Calculated properties

When Nb5In (P4/mmm) is calculated with AM05, the volume is 18.0 Å³ per atom. We ran DFT (LDA) on KSeO₂Cl (P2₁/m) and found that its volume is 20.2 Å³ per atom. When lead hafnate (PbHfO₃) (R3m) is calculated with SCAN, the volume is 14.1 Å³ per atom. When PbHfO3 (Pbam) is measured, the volume is 13.97 Å³/atom (diffraction). When KSi (P3m1) is calculated with r²SCAN+D4, the volume is 33.9 Å³ per atom. As measured, KSi (P-43n) has a volume of 31.40 Å³/atom (293 K, diffraction). We ran r²SCAN+rVV10 on ZrPdAl (P63/mmc) and found that its volume is 17.5 Å³ per atom. When TaLi₂NaO₄ (C2/m) is calculated with DFT (LDA), the volume is 10.1 Å³ per atom. We ran PET-OMat-S (machine-learned potential) on CuNdP₂ (I4̄m2) and found that its volume is 18.8 Å³ per atom. When Ni₂TiZrGe₂ (R3m) is calculated with HISS, the volume is 15.5 Å³ per atom.